DFT results

Compound	Symmetry	Case	Theory	Remark	Result	measured
thortveitite (Sc2Si2O7)	C2/m	+2% biaxial strain in the (001) plane	RPBE	-	computed band-gap energy 4.3 eV	-
TaNbO$_{5}$	P2$_{1}$/m	biaxially strained by -4.5% in the (001) plane	PBE	doubtful	harmonic mean of the directional hole effective masses 1.848 m₀	-
SnTiReTe6	Cm	-	r2SCAN	-	N(E) within ~0.2 eV of E$_{F}$ 0.358 states/eV per atom	-
TaNb$_{5}$Bi$_{6}$	Cm	-	r2SCAN	-	formation enthalpy 0.3 eV/atom	-
ScGeSbTe$_{4}$	R3m	biaxially strained by -2% in the (0001) plane	r2SCAN+rVV10	-	computed band-gap energy 0.0 eV	-
Fe$_{6}$TeSe$_{5}$	R32	-	PBE	-	density ρ 6.715 g/cc; mean NN distance 2.471 Å; a 6.387 Å; lattice constant c 18.01 Å; mean distance d$_{avg}$ of the 8 nearest atoms from the Fe site 2.665 Å	-
GaAlP2	P3m1	at 2 GPa	PBEsol	-	lowest optical phonon frequency at Γ (imaginary shown as negative) 66.17 cm^-1	-
FeGa2Se4	I-42m	-	r2SCAN	-	computed band-gap energy 0.4 eV	-
ordered Cd$_{0.8}$Hg$_{0.2}$Se	P3m1	biaxially strained by -1.2% in the (0001) plane	CHGNet 0.3.0 (machine-learned potential)	-	strain energy 1.096 meV/atom; avg. in-plane stress (+ = tension) -0.471 GPa	-
ordered Ga$_{0.75}$In$_{0.25}$Sb	Cm	-	MACE-MPA-0 (machine-learned potential)	-	Hill-averaged shear modulus G$_{H}$ 23.98 GPa; Hill-averaged Young's modulus 61.40 GPa	-
K$_{2}$B$_{2}$VO$_{6}$	R$\bar{3}$m	-	r2SCAN	-	highest spin moment of any atom 1.040 μ_B	-
theta-Al2O3	C2/m	+1.6% uniaxial strain along [010]	PET-OMat-S (machine-learned potential)	-	strain energy 2.549 meV/atom; σ$_{uniaxial}$ (tensile > 0) 5.222 GPa	-
KMnF3	P4/mmm	on the lattice of KFeF3	optB88-vdW	-	magnetization M 0.0 μ_B/atom	-
rock salt scandium(III) nitride	-	biaxially strained by -2.25% in the (001) plane	PBEsol	without LO-TO splitting	highest optical phonon frequency at Γ 379 cm^-1	ScN (Fm-3m): highest zone-centre phonon = 340.7 cm⁻¹ (film, spectroscopic ellipsometry)
LiLaGeP$_{2}$	Pmmm	-	PBEsol	-	density ρ 4.944 g/cc; mean NN distance 2.605 Å; a 3.944 Å; unit-cell parameter b 4.046 Å; lattice constant c 5.903 Å; mean distance d$_{avg}$ of the 8 nearest atoms from the Ge site 2.749 Å	-
Ba$_{2}$LaAg$_{5}$Se$_{6}$	C2/m	-	MACE-MPA-0 (machine-learned potential)	-	bulk modulus B$_{0}$ 42 GPa	-
ordered Hf$_{0.25}$Zr$_{0.75}$Se$_{2}$	P$\bar{3}$m1	biaxially strained by +0.5% in the (0001) plane	r2SCAN+rVV10	-	computed band-gap energy 0.6 eV	-
Mg3Cd3SeTe5	P3m1	-	r2SCAN	-	m$_{e}$* 0.17 m₀	-
NiO (nickelous oxide)	-	2D sheet, same cell size and shape as CuO	HSE06	doubtful: this k-mesh is coarse for a metal	E$_{vac}$ − E$_{F}$ 5.2 eV	-
WN (tungsten mononitride)	P6$_{3}$mc	-	PBEsol	-	cell volume per atom 12 Å^3/atom	WN (P-6m2): volume = 10.23 Å³/atom (diffraction)
TiCrN$_{2}$	P3m1	uniaxial strain ∥ [0001]: +1.5%	PBE	-	magnetization M 0.6 μ_B/atom	-
Al$_{3}$B$_{5}$N$_{8}$	Cm	uniaxial strain ∥ [100]: -2%	PBEsol	-	harmonic mean of the directional hole effective masses 0.751 m₀; strain energy 4.948 meV/atom; σ$_{uniaxial}$ (tensile > 0) -10.46 GPa	-
AgCrHfS$_{4}$	P2/m	-	PET-OMat-S (machine-learned potential)	-	cell volume per atom 21 Å^3/atom	-
GeO$_{2}$ (germanium(IV) oxide)	I4/mmm	-	r2SCAN	-	cell volume per atom 21 Å^3/atom	GeO2 (P42/mnm): volume = 9.21 Å³/atom (diffraction)